DFT results

DFT (PBEsol) gives an atomically thin sheet of MoSSe (remark: doubtful) an ionization energy of 6.0 eV.

DFT-LDA gives TaVSe5 (I4mm) (on the lattice of TaNbSe5) a net magnetic moment of 0.0 μB/atom.

DFT (r2SCAN) predicts that YZnSi (P-62m) has a density of states within about 0.2 eV of the Fermi level of 0.574 states/eV per atom.

DFT (r2SCAN) predicts that SnGeO4 (Cmmm) (+3% biaxial strain in the (010) plane) has a hole mass (harmonic mean over directions) of 1.401 m_e, an energy relative to the unstrained cell of 36.34 meV/atom and a mean in-plane stress, positive in tension of 17.26 GPa.

GW (G0W0@PBE) predicts that wurtzite GaAs (P63mc) (at 0.5 GPa) has a calculated smallest direct gap of 0.880 eV. When GaAs (F-43m) at ambient pressure is measured, the band gap is 1.4 eV (300 K).

HSE03 predicts that LaNbO4 (P-4m2) has a calculated smallest direct gap of 3.101 eV. Experimentally, LaNbO4 (C2/c) has an optical gap of 4.35 eV (from a fit that allows for excitons, at an unstated temperature, by diffuse reflectance, on a powder).

AM05 gives CsRbZrF6 (P-3m1) (P-3m1 order with 0% unlike pairs) (remark: doubtful: it includes the strain energy of another functional's geometry) an energy relative to the P3m1 order of -1.713 meV/atom.

DFT (PBEsol) predicts that BAlSb2 (P3m1) has a density of 5.009 g/cm³, a mean distance to the nearest neighbour of 2.388 Å, a lattice constant a of 3.976 Å, a lattice constant c of 6.812 Å and a mean distance from the B site to its 4 nearest neighbours of 2.373 Å.

DFT (r2SCAN) gives HgZn3Se2Te2 (P3m1) (remark: doubtful: so small a gap may close between the k-points) a calculated band gap of 0.0 eV.

DFT (r2SCAN) predicts that ZrTi2O6 (C222) (remark: doubtful: it includes the strain energy of another functional's geometry) has a formation energy of -3.3 eV/atom.

rigid-ion Morse (force field) gives CaCoSi2O6 (C2/c) a volume of 11 Å³/atom. As measured, it has a volume of 11.09 Å³/atom (diffraction).

DFT (PBEsol) predicts that RuCu3 (P4/mmm) has a volume of 12 Å³/atom.

PET-OMat-S (machine-learned potential) predicts that Ni3Ag3Sn2 (Pm) (remark: without LO-TO splitting) has a highest zone-center phonon frequency of 226 cm-1.

PBE+D3(BJ) gives HfSSe (P3m1) (+4.5% uniaxial strain along [0001]) a volume of 24 Å³/atom.

DFT (PBEsol) gives Mg2MnZnO4 (P4mm) (remark: not the ground state) a density of 4.948 g/cm³, a mean distance to the nearest neighbour of 2.114 Å, a lattice constant a of 3.005 Å, a lattice constant c of 8.658 Å and a mean distance from the Mn site to its 6 nearest neighbours of 2.159 Å.

MACE-MPA-0 (machine-learned potential) gives Cd2Si2As3I3 (Cm) (remark: doubtful: it includes the strain energy of another functional's geometry) a formation energy of -0.1 eV/atom.

DFT (PBE) predicts that ScGaO3 (R32) (+2% biaxial strain in the (0001) plane, other dimensions held) has a mean distance to the nearest neighbour of 2.047 Å, a shortest distance from Sc to its first shell of neighbours of 2.073 Å and a longest distance from Sc to its first shell of neighbours of 2.252 Å.

DFT (PBEsol) predicts that ZnSnO3 (R32) (at 2.5 GPa) has a volume of 11 Å³/atom.

GFN1-xTB (tight binding) gives hcp Ru (at 2 GPa) a lowest optical phonon at the zone centre (negative if imaginary) of 161.3 cm⁻¹.

DFT (PBEsol) gives FeCdIn8 (C222) a volume of 24 Å³/atom.

PBEsol+D3(BJ) gives CuAlSSe (R3m) (-0.75% biaxial strain in the (11-20) plane) a volume of 19 Å³/atom.

DFT (PBEsol) gives HgZn5Te6 (Pm) a formation energy of -0.3 eV/atom.

DFT (PBE) predicts that In2GaAlSe6 (P-6m2) has a volume of 26 Å³/atom.

DFT (PBEsol) predicts that ilmenite-type CdSnO3 has a density of 7.143 g/cm³, a mean distance to the nearest neighbour of 2.090 Å, a lattice constant a of 5.484 Å, a lattice constant c of 14.95 Å and a mean distance from the Cd site to its 6 nearest neighbours of 2.339 Å. Measurements on it find a = 5.453, c = 14.96 Å. Measurements on CdSnO3 (perovskite type, Pnma) find a density of 7.615 g/cm³ (X-ray cell volume).